Computed values

According to Tersoff (force field), Ge3Si5 (Amm2, No. 38) (-0.8% uniaxial strain along [010]) has a minimum optical phonon frequency ω_min at the Γ point (imaginary modes negative) of 123.7 1/cm.
At the optB88-vdW level, MnIrGa2 (P4/mmm, No. 123) (+1% uniaxial strain along [100]) shows a magnetization M of 0.57 μ_B/atom.
According to GFN1-xTB (tight binding), GeSi3 (C2, No. 5) (-4.5% biaxial strain in the (001) plane) has a minimum optical phonon frequency ω_min at the Γ point (imaginary modes negative) of 61.48 1/cm.
At the r2SCAN meta-GGA level, LiZn (Pm-3m, No. 221) shows a mean density of states in a window of roughly ±0.2 eV centred on EF of 0.284 states/eV per atom and an average Fermi velocity of 11.80 10⁵ m/s.
According to DFT-LDA, GeSSe (I212121, No. 24) (remark: doubtful: it relaxed to a cell whose proportions differ from the given one's by over 8%; without LO-TO splitting) has a highest phonon wavenumber at q = 0 (without LO–TO splitting) of 384 1/cm.
At the GGA-PBE level, NiAs-type CrTe (P63/mmc) (+0.75% shear strain between [11-20] and [0001]) shows a mean density of states in a window of roughly ±0.2 eV centred on EF of 0.558 states/eV per atom, an average Fermi velocity of 3.741 10⁵ m/s, a spin polarization near EF of 41.75 %, a maximum local spin moment of 3.361 μB, a strain energy per atom of 0.117 meV atom⁻¹ and a shear stress of 0.215 GPa. Experimentally, unstrained CrTe (NiAs type, P63/mmc) has an ordered moment of 2.45 μB (for Cr).
At the PET-OMAD-S (machine-learned potential) level, GaAlN2 (F-43m) shows a cell volume per atom of 10.9 Å^3/atom.
At the GGA-PBE level, Cs2RbGaF6 (Fm-3m) shows a bulk modulus K of 33 GPa.
According to PET-OMat-S (machine-learned potential), Ta2VMoP4 (Pm) has a formation energy from the elements of -0.73 eV atom⁻¹.
At the PET-OMAD-S (machine-learned potential) level, Pb4C3Ge (P-4m2, No. 115) shows a bulk modulus K of 69 GPa.
According to GGA-PBEsol, Ti4CrAlN2 (P-6m2) (+0.5% uniaxial strain along [0001]) has a magnetization M of 0.29 μ_B/atom.
At the PET-MAD-S 1.6 (machine-learned potential) level, Al6Sb5As (Pm, No. 6) (+1.5% uniaxial strain along [100]) shows a cell volume per atom of 28.6 Å^3/atom.
According to optB88-vdW, MoSn2S6 (C2/m, No. 12) (+2% uniaxial strain along [100], other dimensions held) has a magnetization M of 0.07 μ_B/atom.
At the non-SCC DFTB (tight binding) level, SiO2 (silicon(IV) oxide) (Ama2, No. 40) (+2% biaxial strain in the (100) plane) shows a cell volume per atom of 14.7 Å^3/atom. When unstrained SiO2 (P3121) is measured, the volume is 12.62 Å³/atom (diffraction).
At the GGA-PBEsol level, Hf2TiC2O (I4/mmm, No. 139) shows a cell volume per atom of 11.5 Å^3/atom.
According to MACE-MPA-0 (machine-learned potential), YInOSe (R3m, No. 160) has a formation energy from the elements of -1.90 eV atom⁻¹.
According to PBE+U, Li10Mn3F16 (R-3m) has a cell volume per atom of 10.5 Å^3/atom.
At the HSEsol level, SnO2 (tin(IV) oxide) (P3221, No. 154) shows a calculated bandgap of 3.32 eV. In the lab, SnO2 (P42/mnm) shows a band gap of 3.5 eV (n-type electrode).
At the PBEsol0 level, Al2AsSb (P3m1, No. 156) (-1% uniaxial strain along [1-100]) shows a calculated minimum direct band gap of 1.737 eV.
At the GGA-PBEsol level, LiCoOSe (R3m, No. 160) shows a directional harmonic mean hole mass ⟨1/mh*⟩⁻¹ of 3.354 m_e, a GH of 19.10 GPa, an E_Hill of 51.17 GPa, a stiffness matrix element C11 of 171.0 GPa and a stiffness matrix element C12 of 54.09 GPa.
According to r2SCAN meta-GGA, orthorhombic ruthenium diboride (+1.6% biaxial strain in the (001) plane) has a minimum optical phonon frequency ω_min at the Γ point (imaginary modes negative) of 131.8 1/cm.
According to GGA-PBE, SnSSe (C2/m, No. 12) (+1% uniaxial strain along [010]) has an electron band mass of 0.34 m_e.
At the GGA-PBE level, Li3Au5 (P3m1, No. 156) shows a calculated bandgap of 0.00 eV.
At the WC level, Sr3ZrTi2O9 (P-3m1, No. 164) shows a stiffness matrix element C13 of 111.2 GPa, a stiffness matrix element C33 of 302.6 GPa and a stiffness matrix element C44 of 119.2 GPa.